{"formula": "CaMnGe", "sg": "P4/nmm, tetragonal", "xc": "r2SCAN", "largest atomic moment [μB]": 3.91, "magnetisation [T]": 0.00, "lead of parallel spins over the best other order [meV per magnetic atom]": -322, "expt.": "ordered moment 3.8 μB (powder, for Mn, neutron diffraction)"}
{"formula": "ReCl4", "sg": "P-1", "xc": "r2SCAN+rVV10", "largest atomic moment [μB]": 1.24, "magnetisation [T]": 0.00}
{"formula": "RbLiEu₂F₆", "sg": "P4/nmm, tetragonal", "xc": "PBE", "largest atomic moment [μB]": 6.75, "magnetisation [T]": 0.99, "size of the spin polarisation at Fermi level [%]": 97, "lead of parallel spins over the best other order [meV per magnetic atom]": 0.0}
{"formula": "triclinic CuWO₄", "sg": "P1̄, triclinic", "xc": "r2SCAN+rVV10", "largest atomic moment [μB]": 0.68, "magnetisation [T]": 0.00, "lead of parallel spins over the best other order [meV per magnetic atom]": -15, "expt.": "ordered moment 0.67 μB (for Cu)"}
{"formula": "pyrochlore Y₂Mo₂O₇", "xc": "HSE06", "largest atomic moment [μB]": 1.10, "magnetisation [T]": 0.35, "lead of parallel spins over the best other order [meV per magnetic atom]": 4}
{"formula": "Mn₄Ti₇O₁₆", "sg": "P1̄, triclinic", "xc": "r2SCAN+U+rVV10", "largest atomic moment [μB]": 3.99, "magnetisation [T]": 0.00, "lead of parallel spins over the best other order [meV per magnetic atom]": -28}
{"formula": "Li₂AgF₆", "sg": "P4₂/mnm, tetragonal", "xc": "r2SCAN", "largest atomic moment [μB]": 0.39, "magnetisation [T]": 0.00, "lead of parallel spins over the best other order [meV per magnetic atom]": -26}
{"formula": "RuICl₇", "sg": "C2, monoclinic", "xc": "r2SCAN+rVV10", "remark": "the magnetic order is undecided", "largest atomic moment [μB]": 1.18, "magnetisation [T]": 0.00, "lead of parallel spins over the best other order [meV per magnetic atom]": -1}
{"formula": "FeCrO2(OH)2", "sg": "Pm", "xc": "r2SCAN+rVV10", "largest atomic moment [μB]": 3.86, "magnetisation [T]": 0.33, "lead of parallel spins over the best other order [meV per magnetic atom]": -59}
{"formula": "ReTcCl8", "sg": "P2", "xc": "r2SCAN+rVV10", "largest atomic moment [μB]": 1.79, "magnetisation [T]": 0.00, "lead of parallel spins over the best other order [meV per magnetic atom]": -51}
{"formula": "YCo₃Zn₂", "sg": "P6/mmm, hexagonal", "xc": "r2SCAN", "largest atomic moment [μB]": 1.68, "magnetisation [T]": 0.54, "size of the spin polarisation at Fermi level [%]": 3, "lead of parallel spins over the best other order [meV per magnetic atom]": 37.6}
{"formula": "Cr2VO5", "sg": "C2/c", "xc": "r2SCAN+U", "largest atomic moment [μB]": 2.34, "magnetisation [T]": 0.00, "lead of parallel spins over the best other order [meV per magnetic atom]": -7.8}